Calculated properties

As measured, unstrained CdS (P63mc) has a volume of 25.12 Å³/atom (diffraction). wurtzite cadmium(II) sulfide (under biaxial strain of +0.8% in the (0001) plane) was studied in LDA, where its cell volume per atom equals 23.9 Å³ per atom.

MgZnO2 (Pmn21) (-1.5% uniaxial strain along [001]) was studied in PBE+D3(BJ), where its cell volume per atom equals 12.1 Å³ per atom.